Computed values

Formula; Symmetry; Functional; Remark; Highest optical phonon frequency at Γ [cm^-1]; experiment
silver magnesium aluminum telluride AgMg₂AlTe₄; I4̄2m, #121; r²SCANh; without LO-TO splitting; 311; -
AlSiCN; P3m1, #156; r2SCAN meta-GGA; without LO-TO splitting; 801; -
CuAu-ordered AlGaAs₂; P4̄m2, #115; HSEsol; without LO-TO splitting; 382; -
Zn2HfO4; C2/m; HSE06 hybrid DFT; without LO-TO splitting; 740; -
Zn₃SeS₂; Cc, #9; r²SCANh; without LO-TO splitting; 329; -
SrGa4O7; C2/c; r²SCANh; without LO-TO splitting; 844; -
6H-perovskite MgBa₃Sb₂O₉; -; r²SCANh; without LO-TO splitting; 783; -
TiGeO₄; Cmmm, #65; r²SCANh; without LO-TO splitting; 846; -
Li₂GeN₂; P2₁/c, #14; r²SCANh; without LO-TO splitting; 799; -
gallium sulfide GaS; R3̄m, #166; r²SCAN+D4; without LO-TO splitting; 366; GaS (3R rhombohedral R-3m): highest zone-centre phonon = 362 cm⁻¹ (film, Raman)
gallium sulfide GaS₂; P1̄, #2; r²SCAN+D4; without LO-TO splitting; 475; -
orthorhombic InS; Pnnm; HSEsol; without LO-TO splitting; 348; highest zone-centre phonon = 317.6 cm⁻¹ (single crystal, 300 K, Raman scattering)
PbZrO4; I41/a; r2SCAN meta-GGA; without LO-TO splitting; 658; -
barium lutetium oxide BaLu₂O₄; Pnma, #62; PBE0; without LO-TO splitting; 585; -
wurtzite-stannite ZnCu₂GeS₄; -; r2SCAN meta-GGA; without LO-TO splitting; 384; -
Rb2SbB3O8; P21/c; r²SCANh; without LO-TO splitting; 1401; -
cesium cadmium iodide CsCd₂I₅; P2₁/m, #11; r²SCAN+rVV10; without LO-TO splitting; 199; -
thortveitite (Sc₂Si₂O₇); -; PBE0; without LO-TO splitting; 1162; -
strontium gallium oxide Sr₃Ga₄O₉; Cmm2, #35; r²SCAN0; without LO-TO splitting; 800; -
copper scandium selenide Cu₃ScSe₃; R3̄, #148; r2SCAN meta-GGA; without LO-TO splitting; 219; -
gadolinium molybdenum oxide Gd₂Mo₃O₁₂; C2/c, #15; r²SCAN+U+rVV10; without LO-TO splitting; 930; -
BaSb₂O₆; P3̄1m, #162; HSE06 hybrid DFT; without LO-TO splitting; 681; -
TiCrSbO₆; P4̄2₁m, #113; r²SCAN+U; without LO-TO splitting; 803; -
sodium gallium sulfide Na₃GaS₃; P2₁/c, #14; r2SCAN meta-GGA; without LO-TO splitting; 393; -